We ran MACE-MPA-0 (machine-learned potential) on Zn2CdTe3 (Cmc21) and found that its volume is 32.0 Å³ per atom. When Cd8Se2Te3S3 (Pm) is calculated with DFT (PBE), the mean distance from the Cd site to its 4 nearest neighbours is 2.713 Å. When CdP4 (P21/c) (+2.25% uniaxial strain along [001]) is calculated with DFT (PBEsol), the energy relative to the unstrained cell is 2.966 meV/atom and the uniaxial stress, positive in tension is 2.144 GPa. When Ba2SrZr3O9 (P-3m1) is calculated with rigid-ion Morse (force field), the elastic constant C44 is 126.6 GPa, the Poisson's ratio (Hill average) is 0.261, the longitudinal speed of sound in a polycrystal is 7.337 km/s, the transverse speed of sound in a polycrystal is 4.171 km/s and the elastic Debye temperature is 564.2 K. We ran DFT (PBEsol) on In3PAs2 (P3m1) and found that its energy of formation is -0.19 eV per atom. We ran DFT (PBEsol) on Ge3C (P3m1) (remark: without LO-TO splitting) and found that its top optical phonon is 657 cm⁻¹. We ran SCAN on GeSi3C3Sn (P3m1) (+3% biaxial strain in the (0001) plane) and found that its density of states within about 0.2 eV of the Fermi level is 0.105 states/eV per atom. When In3AlAs4 (P3m1) is calculated with DFT (PBE), the volume is 28.0 Å³ per atom. When ordered Ge2.5Si0.5N4 (F-43m) is calculated with DFT (r2SCAN), the hole mass (harmonic mean over directions) is 0.692 m_e. When Mo2VReS8 (Pmm2) (+3% biaxial strain in the (010) plane, other dimensions held) is calculated with DFT (LDA), the density of states within about 0.4 eV of the Fermi level is 0.361 states/eV per atom, the energy relative to the unstrained cell is 21.39 meV/atom and the mean in-plane stress, positive in tension is 6.819 GPa. We ran SCAN on TiCrC (R3m) and found that its energy of formation is -0.37 eV per atom. We ran HSE06@PBE on ordered Ge0.5Sn0.5O (P21/m) and found that its theoretical smallest direct gap is 2.882 eV. We ran SevenNet-0 (machine-learned potential) on B1 InN (at 6 GPa) and found that its volume is 12.6 Å³ per atom. In experiments on InN (P63mc) at ambient pressure, the volume is 15.39 Å³/atom (diffraction). We ran MACE-MPA-0 (machine-learned potential) on In2GaAlAs4 (P-42m) and found that its energy of formation is -0.31 eV per atom. We ran GW (G0W0@PBE) on ordered Mg0.5Zn0.5O (P3m1) (+0.5% biaxial strain in the (0001) plane) and found that its theoretical band gap is 3.40 eV. When Mg0.5Zn0.5O (alloy) is measured, the band gap is 4.5 eV (film, metastable solid solution). We ran HSE03 on a nanosheet of Sn2Ge2S4TeSe3 (+1.6% biaxial strain in its plane) and found that its work function is 5.78 eV.